r2SCAN gives Rb2NaInI4 (P2/m) (remark: without LO-TO splitting) a top optical phonon of 112 cm⁻¹.
MACE-MPA-0+D3(BJ) (machine-learned potential) predicts that Ca2InO3Cl (P4/nmm) has an energy of formation of -2.46 eV per atom.
LDA predicts that half-Heusler NbIrGe has a volume of 17.2 Å³ per atom. Experiment gives NbIrGe (Pnma) a volume of 15.52 Å³/atom (diffraction).
HSE06+D3 predicts that NBrCl (P-1) has a lowest optical phonon at the zone centre (negative if imaginary) of -126.1 cm⁻¹.
PET-OMat-S (machine-learned potential) predicts that Zr3PtAl3Ge2 (P-62m) has a shear modulus (Hill average) of 31.60 GPa, a Young's modulus (Hill average) of 87.06 GPa, an elastic constant C11 of 143.0 GPa, an elastic constant C12 of 122.4 GPa, an elastic constant C13 of 84.66 GPa and an elastic constant C33 of 199.1 GPa.
r2SCAN+D4 gives ZnInGaSe3Te (P1) a hole mass (harmonic mean over directions) of 0.328 m_e.
HSE06+D3(BJ) gives ZnF2 (R-3m) (remark: doubtful: it includes the strain energy of another functional's geometry) an energy of formation of -2.37 eV per atom. As measured, ZnF2 (P42/mnm) has a formation enthalpy of -764.4 kJ/mol (298 K, fluorine bomb calorimetry).
PBEsol gives Sr2AlBiO6 (I4/m) an energy of formation of -2.34 eV per atom.
PBEsol gives V2SiO5 (I41/amd) a lowest optical phonon at the zone centre (negative if imaginary) of 120.2 cm⁻¹.
HSE06 predicts that In4BAs2PSb2 (Cm) has a volume of 26.7 Å³ per atom.
optPBE-vdW predicts that PbHfSe3 (P-1) has a calculated smallest direct gap of 0.479 eV.
r2SCAN predicts that Rh3Zn2Sb (P-3m1) (+3% [11-20] uniaxial strain) (remark: doubtful) has an energy relative to the unstrained cell of 6.899 meV/atom.
PBEsol+U+D4 predicts that Zn3Se2Te (P3m1) (remark: doubtful) has a mean electronic relative permittivity of 7.899 and a long-wavelength refractive index (mean over directions) of 2.811.
r2SCAN+SOC predicts that TaCuGe (P4/nmm) has a volume of 14.6 Å³ per atom.
HSE06 gives MgPdZn2 (P4/mmm) an energy of formation of -0.46 eV per atom.
LDA gives CdTi2C (R3m) a density of states within about 0.2 eV of the Fermi level of 0.653 states/eV per atom and a mean Fermi velocity of 2.843 10⁵ m/s.